{"compound": "Na6FeS4", "space_group": "P63mc, hexagonal", "method": "DFT-PBEsol", "E_f [eV per atom]": -0.9}
{"compound": "CeNF", "space_group": "R-3m, rhombohedral", "method": "SevenNet-0 (machine-learned potential)", "E_f [eV per atom]": -2.6}
{"compound": "ZrVMo2N4", "space_group": "P3m1, trigonal", "method": "DFT (LDA)", "remark": "doubtful: it includes the strain energy of another functional's geometry", "E_f [eV per atom]": -1.2}
{"compound": "NbAl3", "space_group": "Pmm2, orthorhombic", "method": "RPA@r2SCAN", "E_f [eV per atom]": -0.3, "expt.": "NbAl3 (I4/mmm): formation enthalpy = -28.4 kcal/mol (298 K)"}
{"compound": "MoSn2", "space_group": "Fddd, orthorhombic", "method": "DFT (LDA)", "remark": "doubtful: it includes the strain energy of another functional's geometry", "E_f [eV per atom]": 0.0}
{"compound": "Hg3Zn3SeTe5", "space_group": "P3m1, trigonal", "method": "DFT-PBEsol", "E_f [eV per atom]": -0.3}
{"compound": "ZnAs2", "space_group": "Pna21, orthorhombic", "method": "DFT-PBEsol", "E_f [eV per atom]": -0.1, "expt.": "ZnAs2 (P21/c): formation enthalpy = -7.6 kcal/mol, or -0.11 eV/atom (298 K)"}
{"compound": "MgHfZn", "space_group": "P4/nmm, tetragonal", "method": "r2SCAN+rVV10", "E_f [eV per atom]": -0.1}
{"compound": "LaAg2AlPb", "space_group": "I4mm", "system": "I4mm order with 100% unlike pairs", "method": "DFT-PBEsol", "E_f [eV per atom]": -0.3}
{"compound": "Y2Ag4In3", "space_group": "P-3m1, trigonal", "method": "AM05", "remark": "doubtful: it includes the strain energy of another functional's geometry", "E_f [eV per atom]": -0.3}
{"compound": "NbWMoTe6", "space_group": "P3m1, trigonal", "method": "vdW-DF3-opt1", "E_f [eV per atom]": -0.2}
{"compound": "Hf2FeN", "space_group": "P63/mmc, hexagonal", "method": "TM", "E_f [eV per atom]": -0.9}
{"compound": "Mo2Mn2FeCoGa2", "space_group": "P-4m2, tetragonal", "method": "BEEF-vdW", "remark": "doubtful: it includes the strain energy of another functional's geometry", "E_f [eV per atom]": 0.0}
{"compound": "In3PAsSb", "space_group": "P3m1, trigonal", "method": "PBEsol+D3(BJ)", "E_f [eV per atom]": -0.1}
{"compound": "LiTaO2", "space_group": "P63/mmc", "method": "DFT-PBEsol", "E_f [eV per atom]": -2.5}
{"compound": "NbFeIrNi", "space_group": "Pmmm, orthorhombic", "method": "PET-OMat-S (machine-learned potential)", "E_f [eV per atom]": -0.3}
{"compound": "SnGeSi4", "space_group": "Cm", "method": "DFT-PBEsol", "E_f [eV per atom]": 0.1}
{"compound": "ordered In0.25Ga0.75Te", "space_group": "R3m, rhombohedral", "method": "r2SCAN+D3(BJ)", "E_f [eV per atom]": -0.4}
{"compound": "GaBP2", "space_group": "P3m1, trigonal", "method": "TM", "E_f [eV per atom]": -0.1}
{"compound": "NbRuCo2", "space_group": "Amm2, orthorhombic", "method": "DFT-r2SCAN", "E_f [eV per atom]": 0.0}
{"compound": "CH8N4O4Te", "space_group": "P-1, triclinic", "method": "r2SCAN+D3(BJ)", "E_f [eV per atom]": -0.5}
{"compound": "BaCa2Ga4", "space_group": "Immm, orthorhombic", "method": "DFT-PBEsol", "E_f [eV per atom]": -0.5}
{"compound": "EuPtAl2", "space_group": "Cmcm, orthorhombic", "method": "DFT-r2SCAN", "E_f [eV per atom]": -1.0}
{"compound": "Sr2ZrBiO6", "space_group": "P21/c, monoclinic", "method": "optPBE-vdW", "remark": "doubtful: it includes the strain energy of another functional's geometry", "E_f [eV per atom]": -2.8}
{"compound": "high quartz (SiO2)", "method": "MACE-MPA-0+D3(BJ) (machine-learned potential)", "E_f [eV per atom]": -3.0, "expt.": "SiO2 (alpha, P3121): formation enthalpy = -910.94 kJ/mol (298 K)"}
{"compound": "ordered Ba2.5Sr0.5LaSn4", "space_group": "I4/mmm, tetragonal", "method": "DFT-HSE06", "E_f [eV per atom]": -0.7}
{"compound": "Hf2TlC", "space_group": "P63/mmc", "method": "LAK", "remark": "doubtful: it includes the strain energy of another functional's geometry", "E_f [eV per atom]": -0.6}
{"compound": "GaAlNBi", "space_group": "P3m1, trigonal", "method": "DFT-PBEsol", "E_f [eV per atom]": -0.1}
{"compound": "Cd4SnTe5", "space_group": "R-3m, rhombohedral", "method": "DFT (LDA)", "E_f [eV per atom]": -0.3}
{"compound": "L12 FePd3", "space_group": "Pm-3m, cubic", "method": "DFT-r2SCAN", "E_f [eV per atom]": -0.2, "expt.": "formation enthalpy = -63.99 kJ/mol (high-temperature direct synthesis calorimetry)"}
{"compound": "Fe3PtSi4", "space_group": "R3, rhombohedral", "method": "DFT (LDA)", "remark": "doubtful: it includes the strain energy of another functional's geometry", "E_f [eV per atom]": -0.6}
{"compound": "V8Mo", "space_group": "I4/mmm", "method": "MACE-MPA-0 (machine-learned potential)", "E_f [eV per atom]": 0.0}